Formula, Symmetry, Method, Average volume per atom [Å3/atom], experiment
sodium gallate, I-42d, DFT (PBEsol), 13.0, NaGaO2 (Pna21): volume = 13.12 Å³/atom (diffraction)